Computed values

LDA predicts that orthorhombic InGa2Al2P5 in Imm2 has a volume of 20.9 Å3/atom.
optB86b-vdW gives PbGe2Si2 in R3m (remark: doubtful: it includes the strain energy of another functional's geometry) a formation energy from the elements of 0.28 eV atom⁻¹.
PBEsol predicts that orthorhombic MgZn2SSe2 in Cmc21 has a directional harmonic mean hole mass ⟨1/mh*⟩⁻¹ of 0.394 mₑ, a Hill shear modulus of 23.36 GPa, a Young's modulus (Voigt–Reuss–Hill average) of 62.28 GPa, a polycrystalline Poisson's ratio ν (Hill average) of 0.333 and a longitudinal wave speed cL in a polycrystal of 4.685 km/s.
PET-OMat-S (machine-learned potential) predicts that orthorhombic magnesium orthogermanate (Mg2GeO4) in Imma has a lowest optical phonon frequency at Γ (imaginary shown as negative) of 163.1 cm⁻¹.
r2SCAN gives orthorhombic Ni5Sn in Cmmm a lowest optical phonon frequency at Γ (imaginary shown as negative) of 139.1 cm⁻¹.
GAM predicts that rhombohedral ScNaSSe in R3m has a formation energy from the elements of -1.24 eV atom⁻¹.
WC predicts that monoclinic CsSnFBr2 in P21/m has a formation energy from the elements of -1.75 eV atom⁻¹.
PBEsol gives Sn2TiO4 in P42/mbc a theoretical Eg of 1.04 eV. In the lab, Sn2TiO4 (P42/mbc) shows a band gap of 1.5 eV (powder, surface photovoltage spectroscopy).
SevenNet-0 (machine-learned potential) predicts that tetragonal EuAgSF in P4/nmm has a c44 of 16.62 GPa, a polycrystalline Poisson's ratio ν (Hill average) of 0.349, a longitudinal wave speed cL in a polycrystal of 3.684 km/s, an isotropic aggregate VS of 1.774 km/s and a θD^el of 222.7 K.
HSE06 gives rhombohedral Cd4SSeTe2 in R3m a theoretical direct band gap of 0.906 eV.
PET-OMAD-S (machine-learned potential) gives NaCdTeI in R3m (remark: without LO-TO splitting) an ω_max(Γ) of 144 cm⁻¹.
PBEsol predicts that trigonal BeZn3S4 in P3m1 has a compression modulus of 82 GPa.